Computed values

r2SCAN+rVV10 run on ordered Ga₀.₅Al₀.₅Sb (space group R3m) finished: lattice thermal conductivity along a at 300 K by the Boltzmann equation in r2SCAN = 41.18 W/(m K), lattice thermal conductivity along b at 300 K by the Boltzmann equation in r2SCAN = 41.18 W/(m K), lattice thermal conductivity along c at 300 K by the Boltzmann equation in r2SCAN = 38.12 W/(m K), free path beyond which half of the heat is carried at 300 K by the Boltzmann equation in r2SCAN = 821.7 nm, mean lattice thermal conductivity with one isotope of each element at 300 K by the Boltzmann equation in r2SCAN = 41.03 W/(m K), share of the heat-carrying phonons' scattering that is by four-phonon collisions in r2SCAN with dispersion forces at 300 K = 19 %
r²SCAN run on Al1 In1 O3 (space group Pna2₁) finished: lattice thermal conductivity along a at 300 K by the Boltzmann equation in r2SCAN = 3.48 W/(m K), lattice thermal conductivity along b at 300 K by the Boltzmann equation in r2SCAN = 2.50 W/(m K), lattice thermal conductivity along c at 300 K by the Boltzmann equation in r2SCAN = 2.68 W/(m K), free path beyond which half of the heat is carried at 300 K by the Boltzmann equation in r2SCAN = 27.1 nm, mean lattice thermal conductivity with one isotope of each element at 300 K by the Boltzmann equation in r2SCAN = 2.90 W/(m K), share of the heat-carrying phonons' scattering that is by four-phonon collisions at 300 K by the Boltzmann equation in r2SCAN = 9.9 %
r²SCAN run on chalcopyrite ZnSnP2 (space group I-42d) finished: lattice thermal conductivity along a at 300 K by the Boltzmann equation in r2SCAN = 37.85 W/(m K), lattice thermal conductivity along b at 300 K by the Boltzmann equation in r2SCAN = 37.85 W/(m K), lattice thermal conductivity along c at 300 K by the Boltzmann equation in r2SCAN = 38.68 W/(m K), free path beyond which half of the heat is carried at 300 K by the Boltzmann equation in r2SCAN = 404.9 nm, mean lattice thermal conductivity with one isotope of each element at 300 K by the Boltzmann equation in r2SCAN = 43.50 W/(m K), share of the heat-carrying phonons' scattering that is by four-phonon collisions at 300 K by the Boltzmann equation in r2SCAN = 15.0 % [measured: thermal conductivity 4.2 W/(m K) (polycrystal, 300 K, flash thermal diffusivity)]
r²SCAN run on Ag1 B1 O4 Zn2 (space group I4̄2m) finished: lattice thermal conductivity along a at 300 K by the Boltzmann equation in r2SCAN = 7.32 W/(m K), lattice thermal conductivity along b at 300 K by the Boltzmann equation in r2SCAN = 7.32 W/(m K), lattice thermal conductivity along c at 300 K by the Boltzmann equation in r2SCAN = 5.32 W/(m K), free path beyond which half of the heat is carried at 300 K by the Boltzmann equation in r2SCAN = 42.4 nm, mean lattice thermal conductivity with one isotope of each element at 300 K by the Boltzmann equation in r2SCAN = 6.82 W/(m K), share of the heat-carrying phonons' scattering that is by four-phonon collisions at 300 K by the Boltzmann equation in r2SCAN = 12.9 %
r²SCAN run on Cd2 Mg1 O4 Zn1 (space group Imma) finished: lattice thermal conductivity along a at 300 K by the Boltzmann equation in r2SCAN = 5.26 W/(m K), lattice thermal conductivity along b at 300 K by the Boltzmann equation in r2SCAN = 5.00 W/(m K), lattice thermal conductivity along c at 300 K by the Boltzmann equation in r2SCAN = 4.76 W/(m K), free path beyond which half of the heat is carried at 300 K by the Boltzmann equation in r2SCAN = 41.1 nm, mean lattice thermal conductivity with one isotope of each element at 300 K by the Boltzmann equation in r2SCAN = 5.04 W/(m K), share of the heat-carrying phonons' scattering that is by four-phonon collisions at 300 K by the Boltzmann equation in r2SCAN = 11.1 %
r²SCAN run on Zn2GaO2N (space group Cmc21) finished: lattice thermal conductivity along a at 300 K by the Boltzmann equation in r2SCAN = 33.18 W/(m K), lattice thermal conductivity along b at 300 K by the Boltzmann equation in r2SCAN = 37.37 W/(m K), lattice thermal conductivity along c at 300 K by the Boltzmann equation in r2SCAN = 40.19 W/(m K), free path beyond which half of the heat is carried at 300 K by the Boltzmann equation in r2SCAN = 208.5 nm, mean lattice thermal conductivity with one isotope of each element at 300 K by the Boltzmann equation in r2SCAN = 39.02 W/(m K), share of the heat-carrying phonons' scattering that is by four-phonon collisions at 300 K by the Boltzmann equation in r2SCAN = 7.4 %
r2SCAN+rVV10 run on antiperovskite Sr3SbN (space group Pm-3m) finished: lattice thermal conductivity along a at 300 K by the Boltzmann equation in r2SCAN = 2.78 W/(m K), lattice thermal conductivity along b at 300 K by the Boltzmann equation in r2SCAN = 2.78 W/(m K), lattice thermal conductivity along c at 300 K by the Boltzmann equation in r2SCAN = 2.78 W/(m K), free path beyond which half of the heat is carried at 300 K by the Boltzmann equation in r2SCAN = 4.7 nm, mean lattice thermal conductivity with one isotope of each element at 300 K by the Boltzmann equation in r2SCAN = 2.79 W/(m K), share of the heat-carrying phonons' scattering that is by four-phonon collisions at 300 K by the Boltzmann equation in r2SCAN = 14.4 %
r2SCAN+rVV10 run on Al2 Ga1 K1 P4 Sn1 (space group P3m1) finished: lattice thermal conductivity along a at 300 K by the Boltzmann equation in r2SCAN = 13.40 W/(m K), lattice thermal conductivity along b at 300 K by the Boltzmann equation in r2SCAN = 13.40 W/(m K), lattice thermal conductivity along c at 300 K by the Boltzmann equation in r2SCAN = 2.11 W/(m K), free path beyond which half of the heat is carried at 300 K by the Boltzmann equation in r2SCAN = 40.4 nm, mean lattice thermal conductivity with one isotope of each element at 300 K by the Boltzmann equation in r2SCAN = 10.02 W/(m K), share of the heat-carrying phonons' scattering that is by four-phonon collisions at 300 K by the Boltzmann equation in r2SCAN = 9.0 %
r2SCAN+rVV10 run on Be3SiAs2Te2 (space group Pmma) finished: lattice thermal conductivity along a at 300 K by the Boltzmann equation in r2SCAN = 63.71 W/(m K), lattice thermal conductivity along b at 300 K by the Boltzmann equation in r2SCAN = 70.27 W/(m K), lattice thermal conductivity along c at 300 K by the Boltzmann equation in r2SCAN = 24.59 W/(m K), free path beyond which half of the heat is carried at 300 K by the Boltzmann equation in r2SCAN = 146.5 nm, mean lattice thermal conductivity with one isotope of each element at 300 K by the Boltzmann equation in r2SCAN = 65.91 W/(m K), share of the heat-carrying phonons' scattering that is by four-phonon collisions at 300 K by the Boltzmann equation in r2SCAN = 8.3 %
r2SCAN+rVV10 run on CaMgP2Se6 (space group R3) finished: lattice thermal conductivity along a at 300 K by the Boltzmann equation in r2SCAN = 4.30 W/(m K), lattice thermal conductivity along b at 300 K by the Boltzmann equation in r2SCAN = 4.30 W/(m K), lattice thermal conductivity along c at 300 K by the Boltzmann equation in r2SCAN = 0.89 W/(m K), free path beyond which half of the heat is carried at 300 K by the Boltzmann equation in r2SCAN = 47.8 nm, mean lattice thermal conductivity with one isotope of each element at 300 K by the Boltzmann equation in r2SCAN = 3.20 W/(m K), share of the heat-carrying phonons' scattering that is by four-phonon collisions at 300 K by the Boltzmann equation in r2SCAN = 9.0 %
r2SCAN+rVV10 run on beta-indium(II) selenide (space group P6₃/mmc) finished: lattice thermal conductivity along a at 300 K by the Boltzmann equation in r2SCAN = 12.05 W/(m K), lattice thermal conductivity along b at 300 K by the Boltzmann equation in r2SCAN = 12.05 W/(m K), lattice thermal conductivity along c at 300 K by the Boltzmann equation in r2SCAN = 1.66 W/(m K), free path beyond which half of the heat is carried at 300 K by the Boltzmann equation in r2SCAN = 101.3 nm, mean lattice thermal conductivity with one isotope of each element at 300 K by the Boltzmann equation in r2SCAN = 8.75 W/(m K), share of the heat-carrying phonons' scattering that is by four-phonon collisions at 300 K by the Boltzmann equation in r2SCAN = 16.5 % [measured: InSe (R3m): thermal conductivity 8.5 W/(m K) (in the basal plane, 295 K, beam-offset time-domain thermoreflectance); InSe (γ, R3m): thermal conductivity 0.76 W/(m K) (along c)]
r²SCAN run on tetragonal germanium oxide finished: lattice thermal conductivity along a at 300 K by the Boltzmann equation in r2SCAN = 39.02 W/(m K), lattice thermal conductivity along b at 300 K by the Boltzmann equation in r2SCAN = 39.02 W/(m K), lattice thermal conductivity along c at 300 K by the Boltzmann equation in r2SCAN = 62.30 W/(m K), free path beyond which half of the heat is carried at 300 K by the Boltzmann equation in r2SCAN = 62.0 nm, mean lattice thermal conductivity with one isotope of each element at 300 K by the Boltzmann equation in r2SCAN = 49.36 W/(m K), share of the heat-carrying phonons' scattering that is by four-phonon collisions at 300 K by the Boltzmann equation in r2SCAN = 2.0 % [measured: GeO2 (P42/mnm): thermal conductivity 52.9 W/(m K) (film, 1100 nm, along c, 300 K, time-domain thermoreflectance)]
r²SCAN run on m-hafnium dioxide finished: lattice thermal conductivity along a at 300 K by the Boltzmann equation in r2SCAN = 12.27 W/(m K), lattice thermal conductivity along b at 300 K by the Boltzmann equation in r2SCAN = 13.83 W/(m K), lattice thermal conductivity along c at 300 K by the Boltzmann equation in r2SCAN = 10.59 W/(m K), free path beyond which half of the heat is carried at 300 K by the Boltzmann equation in r2SCAN = 38.3 nm, mean lattice thermal conductivity with one isotope of each element at 300 K by the Boltzmann equation in r2SCAN = 12.38 W/(m K), share of the heat-carrying phonons' scattering that is by four-phonon collisions at 300 K by the Boltzmann equation in r2SCAN = 3.5 % [measured: thermal conductivity 1.67 W/(m K) (monoclinic, 311 K)]
r²SCAN run on Ga12 N14 O2 Zn5 (space group Pm) finished: lattice thermal conductivity along a at 300 K by the Boltzmann equation in r2SCAN = 14.03 W/(m K), lattice thermal conductivity along b at 300 K by the Boltzmann equation in r2SCAN = 53.79 W/(m K), lattice thermal conductivity along c at 300 K by the Boltzmann equation in r2SCAN = 45.96 W/(m K), free path beyond which half of the heat is carried at 300 K by the Boltzmann equation in r2SCAN = 193.3 nm, mean lattice thermal conductivity with one isotope of each element at 300 K by the Boltzmann equation in r2SCAN = 42.59 W/(m K), share of the heat-carrying phonons' scattering that is by four-phonon collisions at 300 K by the Boltzmann equation in r2SCAN = 4.5 %
r²SCAN run on zinc-blende aluminium phosphide (space group F4̄3m) finished: lattice thermal conductivity along a at 300 K by the Boltzmann equation in r2SCAN = 106.48 W/(m K), lattice thermal conductivity along b at 300 K by the Boltzmann equation in r2SCAN = 106.48 W/(m K), lattice thermal conductivity along c at 300 K by the Boltzmann equation in r2SCAN = 106.48 W/(m K), free path beyond which half of the heat is carried at 300 K by the Boltzmann equation in r2SCAN = 192.3 nm, mean lattice thermal conductivity with one isotope of each element at 300 K by the Boltzmann equation in r2SCAN = 106.48 W/(m K), share of the heat-carrying phonons' scattering that is by four-phonon collisions at 300 K by the Boltzmann equation in r2SCAN = 9.0 % [measured: thermal conductivity 90 W/(m K) (zincblende, 298 K), thermal conductivity 92 W/(m K) (sphalerite, 300 K)]
r2SCAN+rVV10 run on chalcopyrite copper indium ditelluride finished: lattice thermal conductivity along a at 300 K by the Boltzmann equation in r2SCAN = 8.18 W/(m K), lattice thermal conductivity along b at 300 K by the Boltzmann equation in r2SCAN = 8.18 W/(m K), lattice thermal conductivity along c at 300 K by the Boltzmann equation in r2SCAN = 8.02 W/(m K), free path beyond which half of the heat is carried at 300 K by the Boltzmann equation in r2SCAN = 138.7 nm, mean lattice thermal conductivity with one isotope of each element at 300 K by the Boltzmann equation in r2SCAN = 8.23 W/(m K), share of the heat-carrying phonons' scattering that is by four-phonon collisions at 300 K by the Boltzmann equation in r2SCAN = 19.0 % [measured: thermal conductivity 5.64 W/(m K) (polycrystal, 295 K, less the electrons' part, laser flash), thermal conductivity 4.9 W/(m K) (chalcopyrite, 300 K)]